Calculated properties

When W substituting for Ta (site 1 of 2) in TaRh (Pmma) (1 in 12) is calculated with PET-OMAD-S (machine-learned potential), the ΔE_sub is 0.66 eV.
When a neutral aluminum-site vacancy in Al2 As2 Sr1 (R-3m, #166) (pure-element reservoirs, 35-atom supercell) is calculated with PET-MAD-S 1.6 (machine-learned potential), the E_f is 2.25 eV.
When neutral interstitial carbon in Ac1 C1 F1 N2 (P2_1/m, #11) (pure-element reservoirs, 40-atom supercell) is calculated with TM (remark: doubtful: it includes the strain energy of another functional's geometry), the E_f is 4.10 eV.
We ran MS-B86bl on a thin film exposing the (110) face of Au3 Pt1 (approx. thickness: 8 Å, orientation: {100} (parent cubic basis)) and found that its N(E) within ~0.2 eV of E_F is 0.457 states/eV per atom.
We ran r2SCAN meta-GGA on Co4 Ge6 Hf1 (I-42m, #121) and found that its average volume per atom is 14.6 A^3/atom.
We ran MACE-MPA-0 (machine-learned potential) on a (100)-oriented surface of Sr2FeMoO6 (strontium ferromolybdate) (I4/m, #87) (film 8.3 angstroms in thickness) and found that its surface energy per unit area is 0.88 J m⁻².
When Co1 Cu1 Mn2 Se4 (P-42m, #111) is calculated with DFT (PBEsol) (remark: doubtful), the net spin moment is 0.75 μB per atom.
We ran rVV10 on As4 Br4 S1 Se3 (Cm, #8) and found that its direction-averaged hole mass m_h (harmonic mean) is 1.875 m_e and its formation energy referenced to the P21/m phases of AsSBr and AsSeBr is 1.160 meV/atom.
We ran DFT (PBEsol) on copper-site palladium (next to 6 Ag and 6 Cu) in Ag2 Cu7 (R-3, #148) (1/28 substitution) and found that its N(E) within ~0.4 eV of E_F is 0.302 states/eV per atom.
We ran DFT (PBEsol) on GaI2 (gallium(II) iodide) (C2, #5) and found that its average volume per atom is 38.7 A^3/atom. Experimentally, GaI2 (R3c) has a volume of 39.97 Å³/atom (diffraction).
We ran HSE06 hybrid DFT on S1 Sc6 Se7 Y1 (P1, #1) (near pair) (remark: doubtful: it includes the strain energy of another functional's geometry) and found that its binding energy E_b of the defect pair (negative for attraction) is 0.390 eV.
We ran HSE06 hybrid DFT on As4 Ca1 Cu8(101) surface (I4/m, #87) (film 3.6 angstroms in thickness) (remark: doubtful: it includes the strain energy of another functional's geometry) and found that its surface energy per unit area is 0.86 J m⁻².